Calculated properties

Q: What does PBEsol give for LiSbSr in P-6m2?
A: The atomic volume is 28 Å³ per atom.
In experiments on LiSbSr (Pnma), the volume is 27.29 Å³/atom (diffraction).